{"compound": "monoclinic Y2TeSeF2", "space_group": "C2/m, #12", "system": "+1% biaxial strain in the (010) plane, other dimensions held", "method": "r2SCAN", "average nearest-neighbor distance [Å]": 2.647, "d_min(Y–first shell) [Å]": 2.368, "longest Y–X distance (X = first-shell neighbor) [Å]": 3.025}
{"compound": "orthorhombic CuS2 (copper sulfide)", "space_group": "Pnnm, #58", "method": "MS0", "atomic volume [Å³ per atom]": 16.5, "experiment": "CuS2 (P21): volume = 15.50 Å³/atom (293 K, diffraction)"}
{"compound": "wurtzite CdSe", "system": "-0.75% uniaxial strain along [11-20]", "method": "LDA", "E_strained − E_unstrained [meV per atom]": 0.222, "axial stress under uniaxial loading (tensile positive) [GPa]": -0.344}
{"compound": "tetragonal MgTiN2 (magnesium titanium nitride)", "space_group": "I41/amd, #141", "method": "r2SCAN", "density [g/cm³]": 4.294, "average nearest-neighbor distance [Å]": 2.069, "lattice parameter along the a axis [Å]": 4.238, "c-axis length [Å]": 8.629, "average of the 6 shortest interatomic distances from the Ti site [Å]": 2.098}